DFT results

Q: What does HSE give for At1 S1 Sb1 (P2₁/m)?
A: The mean atomic volume is 38.4 Å^3/atom.

Task: estimate the BEEF-vdW result for Fe3Al2Pb (P-6m2).
Answer: mean atomic volume 16.7 Å^3/atom

Task: estimate the HSE result for Co2Si2Ge (P-3m1).
Answer: mean atomic volume 12.1 Å^3/atom

Q: What does rVV10 give for CH₃Cl (Cmc2₁) (at a pressure of 6 GPa)?
A: The mean atomic volume is 8.8 Å^3/atom.

Task: estimate the HSEsol result for Au1 In1 (P4/nmm).
Answer: mean atomic volume 20.3 Å^3/atom

Task: estimate the DFT-LDA result for F1 N1 Pb1 Sn1 Sr6 (F4̄3m).
Answer: mean atomic volume 26.6 Å^3/atom

Q: What does DFT-LDA give for CuAlSeS (Cm)?
A: The mean atomic volume is 19.3 Å^3/atom.

Q: What does GGA-PBEsol give for Ga3PAsBi (Imm2)?
A: The mean atomic volume is 24.4 Å^3/atom.

Q: What does r²SCAN give for Ni2 Pd1 Sn1 (Cmcm)?
A: The mean atomic volume is 13.7 Å^3/atom.

Q: What does PET-MAD-S 1.6+D3(BJ) (machine-learned potential) give for Ag2 Fr1 Rb1 Te2 (P3̄m1) (at a pressure of 1.5 GPa)?
A: The mean atomic volume is 33.7 Å^3/atom.

Task: estimate the PET-MAD-S 1.6 (machine-learned potential) result for GeTe (P63/mmc).
Answer: mean atomic volume 27.0 Å^3/atom
In experiments on GeTe (Fm-3m), the volume is 26.81 Å³/atom (diffraction).

Task: estimate the SOGGA result for Au2 Ga2 Se3 Te1 (C2).
Answer: mean atomic volume 24.5 Å^3/atom

Task: estimate the r²SCAN result for Ca1 Ge1 Mg1 (P4/nmm).
Answer: mean atomic volume 23.6 Å^3/atom

Task: estimate the r2SCAN+SOC result for La3 S1 Te2 (P3̄m1).
Answer: mean atomic volume 31.2 Å^3/atom

Task: estimate the DFT-LDA result for As1 Ni1 Sc1 (F4̄3m) (-0.5% (001) biaxial strain).
Answer: mean atomic volume 15.3 Å^3/atom

Q: What does PET-OMat-S+D3(BJ) (machine-learned potential) give for Ba1 Br1 Ca1 P1 (R3m)?
A: The mean atomic volume is 31.2 Å^3/atom.

Task: estimate the DFT-LDA result for CsK2Ag3Sb2 (R-3m).
Answer: mean atomic volume 29.4 Å^3/atom

Task: estimate the SCAN result for BaMg2N2 (P-3m1).
Answer: mean atomic volume 15.8 Å^3/atom

Q: What does GGA-PBEsol give for Al1 Ga1 N2 (R3m)?
A: The mean atomic volume is 10.9 Å^3/atom.

Q: What does r²SCAN give for strontium orthogermanate (P2₁/m)?
A: The mean atomic volume is 15.7 Å^3/atom.

Task: estimate the MACE-MPA-0 (machine-learned potential) result for Pd7Cd (Fm-3m) (+1.2% uniaxial strain along [110]).
Answer: mean atomic volume 16.1 Å^3/atom

Q: What does GGA-PBEsol give for Ga2 Ta1 Ti4 V1 (I4/mmm) (+1% (001) biaxial strain)?
A: The mean atomic volume is 15.5 Å^3/atom.

Task: estimate the r²SCAN result for Hg5 Mg1 S2 Te4 (P3m1).
Answer: mean atomic volume 31.9 Å^3/atom

Task: estimate the r²SCAN result for BeCdO2 (Pmn21).
Answer: mean atomic volume 10.2 Å^3/atom